Computed values

Experiment gives Th (Fm-3m) a volume of 32.86 Å³/atom (diffraction). At the SevenNet-l3i5 (machine-learned potential) level, fcc Th (started as I4/mmm) shows a V/N of 32 A^3/atom. At the rev-vdW-DF2 level, Ca3SnCl8 [P3m1] shows a V/N of 28 A^3/atom. At the DFT (PBEsol) level, Hf2ZrO6 [Immm] shows a V/N of 11 A^3/atom. At the DFT (PBE) level, TaNb2N3 [Immm] shows a V/N of 11 A^3/atom. According to DFT (PBE), InGa2AlO6 [Cm] (-1.6% biaxial strain in the (001) plane) has a V/N of 11 A^3/atom. At the MACE-MPA-0 (machine-learned potential) level, AlIn2GaN2As2 [P2] (-1.6% uniaxial strain along [010]) shows a V/N of 19 A^3/atom. At the SevenNet-l3i5 (machine-learned potential) level, Nb2ZrO6 [Immm] shows a V/N of 11 A^3/atom. According to MACE-MPA-0 (machine-learned potential), Sr2PbHf3O9 [P4/mmm] has a V/N of 14 A^3/atom.